According to r²SCAN, SiZrCN in R3m has a mass per unit volume of 5.888 g/cc, an average nearest-neighbor distance of 2.091 angstrom, a unit-cell parameter a of 3.020 angstrom, a c lattice constant of 15.57 angstrom and a mean distance between the silicon site and the 6 closest atoms of 2.047 angstrom.

As measured, PdNa2C2 (P-3m1) has a = 4.464 Å (powder diffraction). At the HSE06 level, trigonal PdNa2C2 in P-3m1 shows a mass per unit volume of 3.207 g/cc, an average nearest-neighbor distance of 1.957 angstrom, a unit-cell parameter a of 4.481 angstrom, a c lattice constant of 5.253 angstrom and a mean distance between the sodium site and the 12 closest atoms of 3.053 angstrom.

In the lab, GaAgTe2 (I-42d) shows a density of 6.05 g/cm³ (chalcopyrite, X-ray) and a = 6.301, c = 11.96 Å (chalcopyrite, 298 K). At the r²SCAN level, chalcopyrite GaAgTe2 shows a mass per unit volume of 5.859 g/cc, an average nearest-neighbor distance of 2.679 angstrom, a unit-cell parameter a of 6.357 angstrom, a c lattice constant of 12.14 angstrom and an average bond length from Ag to its 4 closest atoms of 2.783 angstrom.

At the r²SCAN level, tetragonal W2BiLiO8 in I-4 shows a mass per unit volume of 7.684 g/cc, an average nearest-neighbor distance of 1.896 angstrom, a unit-cell parameter a of 5.231 angstrom, a c lattice constant of 11.24 angstrom and a mean distance between the lithium site and the 8 closest atoms of 2.440 angstrom.